Calculated properties

We ran rev-vdW-DF2 on WSeTe (No. 164) and found that its volume is 23.0 Å³/atom.
In experiments on Sb2Se3 (Pnma), the volume is 27.09 Å³/atom (diffraction). When antimony(III) selenide (No. 62) is calculated with PBE+D3(BJ), the volume is 26.4 Å³/atom.
We ran r2SCAN on Ca₂ZrHfO₆ (No. 160) and found that its volume is 13.9 Å³/atom.
When B3 aluminum monophosphide is calculated with PBEsol, the volume is 20.4 Å³/atom.
We ran r2SCAN on Sn₂Si₄C₃Ge₃ (No. 8) and found that its volume is 17.1 Å³/atom.
When MgZn2SeTe2 (Imm2) is calculated with PET-OMAD-S (machine-learned potential), the volume is 27.6 Å³/atom.
We ran PBEsol on Hf2SnSiO8 (P-1) and found that its volume is 11.2 Å³/atom.
When Ga3InO6 (P1) is calculated with GFN1-xTB (tight binding), the volume is 12.5 Å³/atom.
When ZrSnS₄ (No. 74) is calculated with PBE, the volume is 24.5 Å³/atom.
When LaAl₄ (No. 139) is calculated with PBE, the volume is 21.3 Å³/atom.
When SiGeN₂O (No. 9) is calculated with PBE+D3(BJ), the volume is 12.9 Å³/atom.
We ran PBEsol on ScTaGaAl (No. 25) and found that its volume is 17.1 Å³/atom.
We ran PBEsol on CdZnTe₂ (No. 160) and found that its volume is 30.7 Å³/atom.
We ran PET-OMat-S+D3(BJ) (machine-learned potential) on As₂S₂Te (No. 109) and found that its volume is 24.7 Å³/atom.
When Cd₂TeS (No. 115) is calculated with PBE, the volume is 31.0 Å³/atom.
When GaAlAs₂ (No. 8) is calculated with PET-OMat-S (machine-learned potential), the volume is 23.7 Å³/atom.
When HfZrVTiO₈ (No. 6) is calculated with MACE-MPA-0 (machine-learned potential), the volume is 19.2 Å³/atom.
When BaNi2P2 (I4/mmm) is calculated with PBE, the volume is 18.7 Å³/atom.
We ran PET-OMAD-S+D3(BJ) (machine-learned potential) on Na3Li3Bi2 (P-6m2) and found that its volume is 24.2 Å³/atom.
When NbWO₄ (No. 113) is calculated with PBEsol, the volume is 11.4 Å³/atom.
We ran r2SCAN on Al₃B₅N₈ (No. 8) and found that its volume is 7.5 Å³/atom.
When Na₄ZrSnSe₆ (No. 1) is calculated with MACE-MPA-0 (machine-learned potential), the volume is 26.2 Å³/atom.
We ran PET-MAD-S 1.6 (machine-learned potential) on CSi₃ (No. 12) and found that its volume is 14.9 Å³/atom.
When Sc₂AlGaO₆ (No. 146) is calculated with PBE, the volume is 10.6 Å³/atom.